When monoclinic Y2PtGeSi (C2/m) is calculated with r2SCAN, the volume per atom is 20 Å³/atom.
We ran r2SCAN+rVV10 on monoclinic K3HfS3 (C2/m) and found that its volume per atom is 30 Å³/atom.
When tetragonal Ti5Co4Ir (P4/mmm) is calculated with r2SCAN, the volume per atom is 14 Å³/atom.
When cubic LuNi7O12 (Im-3) is calculated with r2SCAN+U, the volume per atom is 9 Å³/atom.
We ran r2SCAN on hexagonal Zr2Pd3Al (P63/mmc) and found that its volume per atom is 17 Å³/atom.
We ran r2SCAN on orthorhombic BaMgAg2 (Pmmn) and found that its volume per atom is 29 Å³/atom.
When monoclinic VMoPt6 (C2/m) is calculated with r2SCAN, the volume per atom is 15 Å³/atom.
We ran r2SCAN on tetragonal Ca5CuGa4 (P4/mmm) and found that its volume per atom is 24 Å³/atom.
We ran r2SCAN on tetragonal MoCo2Ni (I4/mmm) and found that its volume per atom is 12 Å³/atom.
We ran r2SCAN on monoclinic Y6GeC2Se3 (C2/m) and found that its volume per atom is 22 Å³/atom.
When hexagonal PrRu3B2 (P6/mmm) is calculated with r2SCAN, the volume per atom is 14 Å³/atom. In the lab, it shows a volume of 13.32 Å³/atom (diffraction).
We ran r2SCAN on orthorhombic SrP5 (Pnma) and found that its volume per atom is 22 Å³/atom.